We ran PBE+D3(BJ) on monoclinic ordered SnS1.25Se0.75 (No. 8) ([010] axis strained uniaxially by +1.5%) and found that its distance from tin to the furthest atom in its first coordination sphere is 2.717 Å and its mean transverse normal strain is -0.464 %.
We ran GGA-PBE on TiMo3Ru4 (Cmmm) and found that its V/N is 14.7 A^3/atom.
When TaSiAs (P4/nmm) is calculated with GGA-PBE, the electronic density of states near the Fermi level (within about 0.2 eV) is 0.249 states/eV per atom.
We ran GGA-PBEsol on CoNiAu2Sn4 (C2/m) (-4.5% biaxial strain in the (001) plane, other dimensions held) and found that its calculated E_gap is 0.00 eV.
When trigonal TiMo2N3 (No. 164) is calculated with r²SCAN, the ΔHf is -0.91 eV per atom.
When a 2D sheet of VCrCl6 (uniaxial strain of +1% in the sheet plane, transverse to the shortest primitive vector, no Poisson relaxation) is calculated with r²SCAN, the net spin moment is 0.62 μB/atom.
When TaW2N3 (P-62c) is calculated with MACE-MPA-0 (machine-learned potential), the elastic stiffness coefficient c44 is 135.8 GPa, the Poisson's ratio from the Hill-averaged bulk and shear moduli is 0.334, the longitudinal wave velocity of the polycrystalline aggregate is 6.397 km/s, the vt (polycrystal) is 3.192 km/s and the Debye temperature from elastic constants is 492.4 K.
We ran GGA-PBE on monoclinic CuCd2ZnO4 (No. 6) and found that its mean distance between the copper site and the 4 closest atoms is 2.001 Å.
When spinel cadmium indium selenide is calculated with r²SCAN, the shear modulus (VRH average) is 18.66 GPa, the VRH Young's modulus is 50.79 GPa, the elastic stiffness coefficient c11 is 71.86 GPa, the elastic stiffness coefficient c12 is 55.27 GPa and the elastic stiffness coefficient c44 is 31.83 GPa.
When tetragonal Mn3Co3Pt2 (No. 99) (+2.4% [110] uniaxial strain, lateral dimensions fixed) is calculated with PET-OMat-S (machine-learned potential) (remark: not the ground state), the strain energy per atom is 5.545 meV per atom and the stress along the uniaxial loading direction (positive for tension) is 5.480 GPa.
When rhombohedral tungsten(IV) sulfide (No. 166) is calculated with rev-vdW-DF2, the V/N is 17.7 A^3/atom. In experiments on WS2 (R3m), the volume is 17.74 Å³/atom (diffraction).
When B1 germanium carbide (under biaxial strain of -3% in the (001) plane) is calculated with r²SCAN, the V/N is 10.0 A^3/atom.